Computed values

Formula & Symmetry & Case & Method & Remark & Result & observed \\
\hline
Sr2PdGa3 & Pmm2 & - & PET-OMAD-S (machine-learned potential) & without LO-TO splitting & highest optical phonon frequency at Γ 217 cm⁻¹ & - \\
orthorhombic MgCu₂SiS₂Se₂ & Fmm2 & - & HSE & - & calculated energy gap 2.40 eV & - \\
monoclinic PdAs₂ & C2/c & - & GGA-PBEsol & - & VRH shear modulus G 43.89 GPa; Hill Young's modulus EH 113.3 GPa; ν_VRH 0.290; longitudinal acoustic velocity (polycrystalline average) 4.493 km s⁻¹; polycrystalline shear wave velocity 2.442 km s⁻¹ & - \\
Au2InSnSb2 & R3m & - & OFR2 & doubtful: it relaxed to a cell whose proportions differ from the given one's by over 8% & ΔHf -0.05 eV per atom & - \\
hexagonal Ni₂Co₃Pd & P6̄m2 & -1.5% equibiaxial strain in (112̄0) & r2SCAN+rVV10 & - & net magnetic moment μ 1.25 μB per atom & - \\
TaSbO5 & P4/n & - & HSE & - & volume per atom 13.7 Å³/atom & - \\
HfPtGe2 & P4/nmm & - & r²SCAN & - & calculated energy gap 0.00 eV & - \\
VWCo2Sb2 & P-4m2 & - & HSE & - & volume per atom 16.7 Å³/atom & - \\
tetragonal MoB & I4₁/amd & - & r2SCAN+rVV10+SOC & - & volume per atom 10.2 Å³/atom & volume = 10.23 Å³/atom (diffraction) \\
monoclinic SnGeSi₈ & Cm & - & PET-OMat-S (machine-learned potential) & - & VRH shear modulus G 51.15 GPa; Hill Young's modulus EH 125.4 GPa; frequency of the highest optical mode at Γ in the computed cell 485.7 cm⁻¹; alloy formation enthalpy from the C2/m parent compounds GeSi₄ and SnSi₄ 5.221 meV per atom; ν_VRH 0.226; Vickers hardness HV from an empirical formula 7.723 GPa & - \\
tetragonal In₃Ga₂P₅ & I4̄m2 & - & PET-OMAD-S (machine-learned potential) & - & VRH shear modulus G 34.34 GPa; Hill Young's modulus EH 88.44 GPa; stiffness matrix element C11 123.6 GPa; stiffness matrix element C12 29.99 GPa; stiffness matrix element C13 53.87 GPa; stiffness matrix element C33 102.8 GPa & - \\
cubic MnSnF₆ & Fm3̄m & - & HSE & not the ground state & largest atomic spin magnetic moment 4.480 μ_B & - \\
tetragonal RuPb₂ & I4/mcm & - & GGA-PBEsol & - & lowest optical phonon frequency at Γ (imaginary shown as negative) 48.08 cm⁻¹ & - \\
Cs2GeCl5Br & I4mm & +1.6% uniaxial strain along [110], other dimensions held & r²SCAN & - & calculated energy gap 2.20 eV & - \\
trigonal WVC₂ & P31m & - & GGA-PBEsol & - & volume per atom 10.3 Å³/atom & - \\
rhombohedral InGaPAs & R3m & -3% equibiaxial strain in (0001) & r²SCAN & without LO-TO splitting & highest optical phonon frequency at Γ 370 cm⁻¹ & - \\
orthorhombic WOF₃ & Cmcm & - & optPBE-vdW & - & volume per atom 13.2 Å³/atom & - \\
cubic Mo₃As & Pm3̄n & - & PET-OMat-S (machine-learned potential) & without LO-TO splitting & highest optical phonon frequency at Γ 293 cm⁻¹ & - \\
tetragonal YHfAl & P4/nmm & - & GGA-PBEsol & - & stiffness matrix element C33 113.1 GPa; stiffness matrix element C44 25.58 GPa; orientationally averaged unscreened plasma frequency 2.716 eV; bare in-plane plasma frequency ωp,ab 2.763 eV; intraband plasma frequency ωp (E ∥ c) 2.620 eV; ρ0λ averaged over transport directions 18.84 10⁻¹⁶ Ω m² & - \\
Cu6AsN & Fm-3m & - & GGA-PBEsol & doubtful & reciprocal of the direction-averaged inverse hole effective mass 0.306 m_e & - \\
monoclinic Mg₂ZrS₂O₂ & Cm & - & r²SCAN & - & CBM effective mass 1.52 m_e & - \\
orthorhombic SnSTe & I2₁2₁2₁ & under uniaxial strain of -2% in the [100] direction & GGA-PBEsol & - & lowest optical phonon frequency at Γ (imaginary shown as negative) -29.17 cm⁻¹ & - \\
trigonal Ge₃S₃Se₂Te & P3m1 & - & SevenNet-l3i5 (machine-learned potential) & doubtful: it includes the strain energy of another functional's geometry & ΔHf -0.11 eV per atom & - \\
ZnTe & F-43m & +0.75% biaxial strain in the (111) plane & r²SCAN & - & unit-cell parameter a 6.135 Å; crystal density 5.553 g/cm³; average nearest-neighbor distance 2.649 Å; minimum distance from Te to its nearest neighbors 2.649 Å; longest Te bond length in the first coordination shell 2.659 Å; (111) out-of-plane strain -0.413 % & unstrained ZnTe (F-43m): a = 6.101 Å, density = 5.72 g/cm³ \\
AgZrRuRh & F-43m & on the lattice of MgZrRuRh & WC & - & N(E) within ~0.2 eV of EF 1.123 states/eV per atom; avg. Fermi velocity vF 2.504 10⁵ m/s & - \\
rhombohedral Li₂TlAsBr₆ & R3̄ & - & HSE & - & lowest optical phonon frequency at Γ (imaginary shown as negative) 25.57 cm⁻¹ & - \\
Mg2Hg2ZnS5 & R3m & -0.75% biaxial strain in the (11-20) plane & MACE-MPA-0 (machine-learned potential) & without LO-TO splitting & highest optical phonon frequency at Γ 359 cm⁻¹ & - \\
trigonal InGaAlN₃ & P3m1 & - & PET-OMAD-S (machine-learned potential) & - & bulk elastic modulus 163 GPa & - \\
monoclinic VMoSi₃Ge & Cm & - & HSE & - & calculated energy gap 0.00 eV & - \\
hexagonal TaIrAl & P6̄2m & - & MS1 & - & N(E) within ~0.2 eV of EF 0.378 states/eV per atom & - \\
tetragonal In₇PSb₆ & I4̄m2 & - & SevenNet-0 (machine-learned potential) & - & volume per atom 35.0 Å³/atom & - \\
orthorhombic Zn₃MoN₄ & Pmn2₁ & -3% biaxial strain in (001), no Poisson relaxation & GGA-PBEsol & - & lowest optical phonon frequency at Γ (imaginary shown as negative) 99.37 cm⁻¹; relative permittivity εr (electronic contribution, averaged over directions) 7.929; n_avg (long-wavelength limit, mean over directions) 2.816 & - \\